- BaSm₂W₄O₁₆ (C2/c, monoclinic): DD-RSH-CAM (remark: 4f levels left out) calculated DD-RSH-CAM band gap 7.09 eV
- BaLu₂O₄ (Pnma, orthorhombic): DD-RSH-CAM calculated DD-RSH-CAM band gap 6.02 eV
- cadmium phosphorus triselenide (R3̄, rhombohedral): DD-RSH-CAM calculated DD-RSH-CAM band gap 2.49 eV; vs experimental value: band gap 2.28 eV (rhombohedral)
- rhombohedral BiAlO₃ (R3c, rhombohedral): DD-RSH-CAM calculated DD-RSH-CAM band gap 4.62 eV
- lithium calcium germanate (I4̄2m, tetragonal): DD-RSH-CAM calculated DD-RSH-CAM band gap 8.20 eV
- alpha-GaPO4 (P3121): DD-RSH-CAM calculated DD-RSH-CAM band gap 9.58 eV; vs experimental value: band gap 7.1 eV
- ZnBeGe₂N₄ (I4̄, tetragonal): DD-RSH-CAM calculated DD-RSH-CAM band gap 4.41 eV
- CrVO4-type thallic phosphate: DD-RSH-CAM calculated DD-RSH-CAM band gap 4.13 eV
- RbAlSi3O8 (P-1): DD-RSH-CAM calculated DD-RSH-CAM band gap 9.89 eV
- InGa₂N₃ (Cmc2₁, orthorhombic): DD-RSH-CAM calculated DD-RSH-CAM band gap 2.48 eV
- Ga2Te5 (I4/m): DD-RSH-CAM calculated DD-RSH-CAM band gap 1.55 eV; vs experimental value: Ga2Te5 (I4/m): smallest direct gap 1.36 eV (film, optical absorption corrected for scattering)
- gamma-cuprous bromide (F4̄3m, cubic): DD-RSH-CAM calculated DD-RSH-CAM band gap 3.79 eV; vs experimental value: band gap 2.91 eV (zinc blende, 300 K)
- Pb₂HgO₂F₂ (C2/m, monoclinic): DD-RSH-CAM calculated DD-RSH-CAM band gap 4.73 eV
- In₂Sn₂O₇ (Fd3̄m, cubic): DD-RSH-CAM calculated DD-RSH-CAM band gap 2.98 eV
- wurtzite-derived cadmium germanium nitride: DD-RSH-CAM calculated DD-RSH-CAM band gap 2.58 eV